Simulation summary

| Compound | Space group | Functional | Remark | Result | observed |
|---|---|---|---|---|---|
| Sr2BaGeI8 | P2/m, No. 10 | r2SCAN+rVV10 | - | calculated direct gap Eg^dir 2.86 eV; calculated band gap including spin-orbit coupling 2.74 eV | - |
| InZnF3 | Cmcm, No. 63 | HSE06 | - | calculated direct gap Eg^dir 0.61 eV; calculated band gap including spin-orbit coupling 0.58 eV | - |
| Mg2AsH | P21/m | HSE06 | - | calculated direct gap Eg^dir 2.67 eV; calculated band gap including spin-orbit coupling 2.51 eV | - |
| Ag6GeO8S | I4_1/amd, No. 141 | HSE06 | - | calculated direct gap Eg^dir 0.78 eV; calculated band gap including spin-orbit coupling 0.78 eV; calculated min. direct gap (incl. SOC) 0.78 eV | - |
| Al2MnTe4 | I-4, No. 82 | HSE06 | - | calculated direct gap Eg^dir 2.64 eV; calculated band gap including spin-orbit coupling 2.39 eV | - |
| CoSeCl | P3m1, No. 156 | HSE06 | - | calculated direct gap Eg^dir 2.91 eV; calculated band gap including spin-orbit coupling 2.36 eV | - |
| GaPd2Zr2Sb | I-42d, No. 122 | HSE06 | - | calculated direct gap Eg^dir 0.76 eV; calculated band gap including spin-orbit coupling 0.73 eV; calculated min. direct gap (incl. SOC) 0.73 eV | - |
| C38H12F10N4 | P-1 | HSE06 | - | calculated direct gap Eg^dir 2.11 eV; calculated band gap including spin-orbit coupling 1.97 eV | - |
| Nb2RbPS10 | Pc, No. 7 | r²SCAN | - | calculated direct gap Eg^dir 1.78 eV | - |
| In3Tl2KCl6 | C2/m, No. 12 | HSE06 | - | calculated direct gap Eg^dir 2.83 eV; calculated band gap including spin-orbit coupling 2.72 eV; calculated min. direct gap (incl. SOC) 2.72 eV | - |
| Nb2TiO7 | Cm, No. 8 | GW (G₀W₀@r2SCAN) | - | calculated direct gap Eg^dir 2.84 eV; quasiparticle residue at the top of the valence band 0.69; QP weight at the CBM 0.78; calculated band gap including spin-orbit coupling 2.84 eV; calculated min. direct gap (incl. SOC) 2.84 eV | - |
| AlMnCa2S5 | Cmc2_1, No. 36 | HSE06 | - | calculated direct gap Eg^dir 0.71 eV | - |
| Mo2CaSrO8 | I-4m2, No. 119 | GW (G₀W₀@r2SCAN) | - | calculated direct gap Eg^dir 6.60 eV; quasiparticle residue at the top of the valence band 0.76; QP weight at the CBM 0.81; calculated band gap including spin-orbit coupling 6.60 eV; calculated min. direct gap (incl. SOC) 6.60 eV | - |
| K3Tl3AgBr8 | C2/m | HSE06 | - | calculated direct gap Eg^dir 0.62 eV; calculated band gap including spin-orbit coupling 0.57 eV | - |
| NpH3CPO5 | P-1, No. 2 | HSE06 | - | calculated direct gap Eg^dir 3.68 eV | - |
| Rb2NiSnBr6 | Fm-3m | r2SCAN+U+rVV10 | - | calculated direct gap Eg^dir 1.50 eV; calculated band gap including spin-orbit coupling 1.39 eV | - |
| MnPS3 | C2/m, No. 12 | HSE06 | - | calculated direct gap Eg^dir 3.00 eV | band gap 3.0 eV |
| CrGeON | Pmc21 | HSE06 | - | calculated direct gap Eg^dir 1.73 eV | - |
| CoZnF5 | C2/c, No. 15 | HSE06 | - | calculated direct gap Eg^dir 3.91 eV | - |
| C13H14N2O3S | P-1, No. 2 | r2SCAN+rVV10 | - | calculated direct gap Eg^dir 2.60 eV | - |
| PtCoBiO6 | P-31c, No. 163 | HSE06 | - | calculated direct gap Eg^dir 0.19 eV; calculated band gap including spin-orbit coupling 0.13 eV; calculated min. direct gap (incl. SOC) 0.13 eV | - |
| PmRb3F6 | P2_1/c, No. 14 | HSE06 | 4f levels left out | calculated direct gap Eg^dir 8.30 eV | - |
| SrCa2PbCl8 | P2/m | r2SCAN+rVV10 | - | calculated direct gap Eg^dir 4.91 eV; calculated band gap including spin-orbit coupling 3.91 eV | - |
| Ag3At2Cl | Imm2 | HSE06 | - | calculated direct gap Eg^dir 1.76 eV; calculated band gap including spin-orbit coupling 0.71 eV; calculated min. direct gap (incl. SOC) 1.13 eV | - |
| MoNaRbS4 | P2_1/m, No. 11 | HSE06 | - | calculated direct gap Eg^dir 2.22 eV; calculated band gap including spin-orbit coupling 2.13 eV | - |
| Li2C2 | Immm | HSE06 | - | calculated direct gap Eg^dir 4.73 eV; calculated band gap including spin-orbit coupling 4.73 eV | - |
| Pt4Ti2ZrSb4 | I-42m, No. 121 | GW (G₀W₀@r2SCAN) | - | calculated direct gap Eg^dir 1.44 eV; quasiparticle residue at the top of the valence band 0.73; QP weight at the CBM 0.68; calculated band gap including spin-orbit coupling 1.07 eV; calculated min. direct gap (incl. SOC) 1.31 eV | - |
| W4MgO12 | P1, No. 1 | HSE06 | - | calculated direct gap Eg^dir 0.63 eV | - |
| Ni4Li3O8 | C2/m, No. 12 | r2SCAN+U | - | calculated direct gap Eg^dir 0.80 eV | - |
| C8H21NO3Se | P-1, No. 2 | HSE06 | - | calculated direct gap Eg^dir 6.09 eV; calculated band gap including spin-orbit coupling 6.07 eV | - |
| Zr2MgO5 | Cmcm, No. 63 | GW (G₀W₀@r2SCAN) | - | calculated direct gap Eg^dir 7.01 eV; quasiparticle residue at the top of the valence band 0.77; QP weight at the CBM 0.81; calculated band gap including spin-orbit coupling 6.89 eV; calculated min. direct gap (incl. SOC) 7.01 eV | - |
| AlSbO3 | R-3, No. 148 | HSE06 | - | calculated direct gap Eg^dir 4.73 eV; calculated band gap including spin-orbit coupling 3.82 eV; calculated min. direct gap (incl. SOC) 4.73 eV | - |